Computed values

Calculations on hexagonal LaBr3 (P63/m) with GGA-PBE yield a lattice constant a of 8.130 Å and a lattice constant c of 4.507 Å. In the lab, LaBr3 (P63/m) shows a = 7.97, c = 4.51 Å (Y(OH)3 type).
Calculations on Cs2Cd3Te4 (Ibam) with vdW-DF2 yield a lattice constant a of 7.074 Å, a lattice constant b of 13.649 Å and a lattice constant c of 16.065 Å. In experiments on Cs2Cd3Te4 (Ibam), a = 6.667, b = 13.01, c = 15.39 Å (diffraction, on the paper's own axes).
Calculations on Heusler Pd2TiSn with vdW-DF3-opt2 yield a lattice constant a of 6.418 Å. In the lab, it shows a = 6.335 Å (cubic MnCu2Al-type full Heusler, 300 K, powder XRD).
With optB88-vdW, we obtain for Heusler Co2TiSn (Fm-3m) a lattice constant a of 6.076 Å. In experiments on Co2TiSn (Fm-3m), a = 6.077 Å.
Calculations on dysprosium orthoferrite (Pnma) with r2SCAN+D3 yield a lattice constant a of 5.588 Å, a lattice constant b of 7.563 Å and a lattice constant c of 5.241 Å. As measured, it has a = 5.304, b = 5.598, c = 7.624 Å (orthorhombic perovskite, powder, 300 K, Pbnm setting, x-ray diffraction, on the paper's own axes).
With HSE, we obtain for lead sesquioxide (P21/c) a lattice constant a of 7.611 Å, a lattice constant b of 5.651 Å, a lattice constant c of 7.881 Å and a cell angle β of 112.93 degrees.
Calculations on 1T-chromium ditelluride with BLYP yield a lattice constant a of 3.943 Å and a lattice constant c of 6.732 Å. When it is measured, a = 3.79, c = 6.1 Å (1T, quoted from earlier experiment).
Calculations on rocksalt lanthanum antimonide (Fm-3m) with vdW-DF3-opt2 yield a lattice constant a of 6.496 Å. Measurements on it find a = 6.49 Å (powder, X-ray diffraction).
Calculations on WCl6 (R-3) with HSE yield a lattice constant a of 6.837 Å and a lattice constant c of 18.104 Å. Experimentally, WCl6 (R-3) has a = 6.088, c = 16.68 Å (α).
Calculations on sodium bromate (P213) with optB88-vdW yield a lattice constant a of 6.680 Å. Measurements on it find a = 6.72 Å (G0_1 (NaClO3 type), diffraction).
Calculations on Fe2MnGa (Fm-3m) with MS2 yield a lattice constant a of 5.675 Å.
With revPBE, we obtain for wolframite-type magnesium molybdate a lattice constant a of 4.780 Å, a lattice constant b of 5.842 Å, a lattice constant c of 4.959 Å and a cell angle β of 90.22 degrees.
Calculations on Lu5In3 (P63/mcm) with vdW-DF2 yield a lattice constant a of 9.027 Å and a lattice constant c of 6.515 Å.
With vdW-DF2, we obtain for SrSeO4 (P21/c) a lattice constant a of 7.058 Å, a lattice constant b of 7.519 Å, a lattice constant c of 8.862 Å and a cell angle β of 127.07 degrees. When SrSeO4 (P21/c) is measured, b = 7.34 Å (single crystal, single-crystal X-ray diffraction, on the paper's own axes).
Calculations on cerium monosulfide (Fm-3m) with rev-vdW-DF2 yield a lattice constant a of 5.672 Å. As measured, CeS (Fm-3m) has a = 5.778 Å (cubic).
Calculations on Pb2V2O5(SeO3)2 (P-1) with r2SCAN0 yield a lattice constant a of 6.849 Å, a lattice constant b of 7.161 Å, a lattice constant c of 9.829 Å, a cell angle α of 96.76 degrees, a cell angle β of 93.74 degrees and a cell angle γ of 95.88 degrees.
Calculations on δ-yttrium sulfide (P21/m) with HSE yield a lattice constant a of 10.175 Å, a lattice constant b of 4.031 Å, a lattice constant c of 17.566 Å and a cell angle β of 98.72 degrees.
Calculations on antifluorite lithium oxide with GGA-PBEsol yield a lattice constant a of 4.580 Å. In experiments on it, a = 4.628 Å (antifluorite).
Calculations on gallium tribromide (P21/c) with HSE06+D3 yield a lattice constant a of 8.801 Å, a lattice constant b of 5.506 Å, a lattice constant c of 10.895 Å and a cell angle β of 107.74 degrees.
Calculations on antigorite (Mg48Si34O85(OH)62) with r2SCANh yield a lattice constant a of 7.262 Å, a lattice constant b of 9.218 Å, a lattice constant c of 43.315 Å and a cell angle β of 91.34 degrees.
Calculations on millerite (nickel(II) sulfide) with AM05 yield a lattice constant a of 9.409 Å and a lattice constant c of 3.092 Å. When it is measured, a = 9.62, c = 3.149 Å (millerite, 298 K, X-ray powder diffraction).
Calculations on dicalcium germanide (Pnma) with DFT-LDA yield a lattice constant a of 7.350 Å, a lattice constant b of 4.752 Å and a lattice constant c of 8.815 Å. Measurements on it find a = 7.734, b = 4.834, c = 9.069 Å (diffraction, on the paper's own axes).
Calculations on ThS (Fm-3m) with B3LYP yield a lattice constant a of 5.778 Å. Experimentally, it has a = 5.685 Å (NaCl type, 298 K).
Calculations on CsGdHgSe3 (Cmcm) with optB88-vdW yield a lattice constant a of 4.310 Å, a lattice constant b of 15.859 Å and a lattice constant c of 11.166 Å. Experimentally, it has a = 4.276, b = 15.877, c = 11.114 Å (153 K, diffraction, on the paper's own axes).
Calculations on Fe2P-type Pt2Ge with BLYP yield a lattice constant a of 6.966 Å and a lattice constant c of 3.673 Å. When it is measured, a = 6.683, c = 3.527 Å (Fe2P type).
With revPBE+D3, we obtain for rhombohedral BiI3 (R-3) a lattice constant a of 7.457 Å and a lattice constant c of 20.425 Å. In the lab, it shows a = 7.525, c = 20.72 Å (rhombohedral layered, hexagonal setting, X-ray diffraction).
Calculations on face-centered cubic aluminum with PBE+D3 yield a lattice constant a of 3.981 Å. Experimentally, Al (Fm-3m) has a = 4.04 Å.
With vdW-DF-cx, we obtain for orthorhombic YFeO3 (Pnma) a lattice constant a of 5.619 Å, a lattice constant b of 7.530 Å and a lattice constant c of 5.228 Å. In the lab, it shows a = 5.591, b = 7.604, c = 5.282 Å (powder XRD, on the paper's own axes).
Calculations on Nb3Se5Cl7 (P21/m) with PBE+D3 yield a lattice constant a of 7.532 Å, a lattice constant b of 12.611 Å, a lattice constant c of 8.073 Å and a cell angle β of 106.95 degrees.
With optB88-vdW, we obtain for iridium trisilicide (P63mc) a lattice constant a of 4.799 Å and a lattice constant c of 6.470 Å. Measurements on it find a = 4.35, c = 6.63 Å (hexagonal).
With revPBE+D3, we obtain for potassium hexaboride (Pm-3m) a lattice constant a of 4.191 Å. Measurements on it find a = 4.233 Å (cubic).
With GGA-PBEsol, we obtain for Ca4GdO(BO3)3 (Cm) a lattice constant a of 8.044 Å, a lattice constant b of 15.937 Å, a lattice constant c of 3.533 Å and a cell angle β of 101.22 degrees. As measured, it has a = 8.105, b = 16.032, c = 3.56 Å (295 K, powder XRD, on the paper's own axes).